Calculated properties

Calculations on CrSn3P4 in P3 with r2SCAN+rVV10 yield a volume of 22.3 Å³ per atom.

Calculations on InMg<sub>2</sub>AgS<sub>4</sub> in Cm with r2SCAN yield a magnetic moment of 0.00 μB per atom.

Calculations on lithium manganate(V) in P-43m with r2SCAN+U yield a shear modulus of 39 GPa and a Young's modulus of 99 GPa.

Calculations on Cu<sub>2</sub>ZnMnAs<sub>2</sub>O<sub>8</sub> in C2/m with HSEsol yield a calculated band gap of 1.72 eV.

Calculations on Cu<sub>5</sub>Co<sub>3</sub> in P4/mmm with PBEsol+DMFT at 600 K with a fixed double counting, paramagnetic yield a paramagnet's gap by DMFT of 0.0 eV, a mass enhancement by DMFT of 2.14, an electronic heat capacity coefficient γ by DMFT, per formula unit of 45.9 mJ/(mol K²), a largest instantaneous local moment along one axis by DMFT of 1.62 μB and a paramagnet's largest lasting local moment along one axis by DMFT of 0.85 μB.

Calculations on orthorhombic lanthanum cuprate with r2SCAN+U yield a volume of 13.7 Å³ per atom. Measurements on it find a volume of 13.58 Å³/atom (diffraction).

Calculations on Nb<sub>3</sub>C<sub>2</sub> in Fddd with PBEsol+DMFT at 600 K with a fixed double counting yield a magnetic ions' share of the states at the poorer edge of the gap by DMFT, taken as 0 if there is no gap or a wide band sets it of 0.00 %.

Calculations on Cu2SnTaTe5 in P2 with r2SCAN+rVV10 yield a formation energy of -0.25 eV per atom.

Calculations on RhCoFeSbAs<sub>4</sub> in P1 with r2SCAN+rVV10 yield a calculated band gap of 0.00 eV.

Calculations on Mn<sub>2</sub>Y<sub>2</sub>O<sub>3</sub>S<sub>2</sub> in I-4m2 with r2SCAN yield a lead of the best altermagnetic order over the best other of -4.2 meV per magnetic atom.

With r2SCAN+rVV10, we obtain for KP<sub>3</sub>I<sub>4</sub> in P-1 a bulk modulus of 12 GPa.

With r2SCAN+rVV10, we obtain for Sn<sub>2</sub>PO<sub>4</sub> in P-3 (remark: the crystal is unstable) an energy to give off O2 of 6.04 eV per molecule.

With r2SCAN, we obtain for Ga<sub>2</sub>MoB in P-3m1 a volume of 13.9 Å³ per atom.

With r2SCAN+rVV10, we obtain for Ni17Ge4Se4 in P4mm (remark: the magnetic order is undecided) a largest atomic moment of 0.25 μB, a magnetisation of 0.03 T, a size of the spin polarisation at Fermi level of 6 % and a lead of parallel spins over the best other order of 0.0 meV per magnetic atom.

With r2SCAN+U, we obtain for Ti<sub>2</sub>Ge<sub>2</sub>O<sub>5</sub> in Pnma a volume of 13.9 Å³ per atom.

Calculations on GaMn<sub>2</sub>ThSi in I4mm with r2SCAN yield a volume of 18.5 Å³ per atom.

Calculations on Sn<sub>3</sub>MnCu<sub>2</sub>O<sub>8</sub> in R-3m with r2SCAN+U (remark: the magnetic order is undecided) yield a largest atomic moment of 4.26 μB, a magnetisation of 0.00 T, a size of the spin polarisation at Fermi level of 0.00 % and a lead of parallel spins over the best other order of -4 meV per magnetic atom.

With r2SCAN+rVV10, we obtain for AuSbO<sub>2</sub> in P-1 a volume of 14.4 Å³ per atom.

With r2SCAN, we obtain for Y<sub>4</sub>Ge in P-1 a magnetic moment of 0.00 μB per atom.

With r2SCAN, we obtain for MoHf<sub>3</sub>N<sub>6</sub> in Ia-3 a formation energy of -1.36 eV per atom.

With r2SCAN+rVV10, we obtain for BiCuSb<sub>2</sub> in P4/nmm a magnetic moment of 0.00 μB per atom.

With PBEsol+DMFT at 600 K with a fixed double counting, we obtain for Co3In4Ga3 in Im-3m (double counting: fixed, bands: pbesol, kelvin: 600) a magnetic ions' share of the states at the poorer edge of the gap by DMFT, taken as 0 if there is no gap or a wide band sets it of 0.00 %.

With HSE06, we obtain for ReMgO<sub>3</sub> in P-1 a magnetic moment of 0.00 μB per atom.

Calculations on Mg<sub>3</sub>Y<sub>2</sub>As<sub>2</sub>P<sub>2</sub> in Pm with HSE06 yield a calculated least direct gap of 1.46 eV and a calculated band gap with spin-orbit coupling of 1.29 eV.